WMoRh3Al7 [P312]; PBE; cell volume per atom 14.9 Å³/atom
HfNbCN [P4/mmm], +1.5% equibiaxial strain in (001); r2SCAN; electronic density of states near the Fermi level (within about 0.2 eV) 0.339 states/eV per atom; mean carrier speed at the Fermi energy 8.343 10⁵ m/s
InS [Pnnm], +3.6% biaxial strain in (100), no Poisson relaxation; MACE-MPA-0 (machine-learned potential) (remark: doubtful: it relaxed to a cell whose proportions differ from the given one's by over 8%; without LO-TO splitting); ω$_{max}$(Γ) 282 cm-1; vs observed: unstrained InS (Pnnm): highest zone-centre phonon 317.6 cm⁻¹ (single crystal, 300 K, Raman scattering)
CoIrAl2 [P4/mmm]; PBE; electronic density of states near the Fermi level (within about 0.2 eV) 0.277 states/eV per atom; mean carrier speed at the Fermi energy 4.587 10⁵ m/s; spin polarisation near the Fermi level 28.58 %; largest local spin magnetic moment μ$_{spin}$ 0.354 μ_B
AgAuS [Cmcm]; optB88-vdW (remark: doubtful: it relaxed to a cell whose proportions differ from the given one's by over 8%); bulk modulus B$_{0}$ 55 GPa
AuCu2 [Fd-3m], on the lattice of MgCu2; PBE; calculated energy gap 0.00 eV
Sc$_{2}$InB$_{2}$N$_{5}$ [R-3m]; PET-OMat-S (machine-learned potential); formation energy -0.03 eV atom⁻¹
Mn$_{3}$Ni$_{20}$As$_{6}$ [Fm-3m]; PBE; a-axis length 11.37 Å
InGa4P5 [Imm2]; WC; electron effective mass 0.08 m0
ordered Sn$_{0.25}$Ge$_{0.75}$ [P-4m2]; SevenNet-l3i5 (machine-learned potential); C44 19.69 GPa; VRH Poisson's ratio 0.349; Vickers hardness predicted by an empirical model 2.821 GPa; speed of sound (longitudinal, polycrystalline) 3.896 km s⁻¹; transverse elastic wave velocity in the polycrystal 1.876 km s⁻¹; Debye temperature from elastic wave velocities 211.1 K
HfNbC2 [P4/mmm], +3% biaxial strain in the (001) plane; PBEsol; a-axis length 3.297 Å; lattice constant c 4.469 Å; density ρ 10.10 g/cm³; mean nearest-neighbor separation 2.234 Å; shortest bond length from Hf to its first coordination sphere 2.234 Å; distance from hafnium to the furthest atom in its first coordination sphere 2.331 Å
ordered Hf$_{0.5}$Ti$_{0.5}$W$_{2}$ [F-43m]; vdW-DF-C09; electronic density of states near the Fermi level (within about 0.2 eV) 0.439 states/eV per atom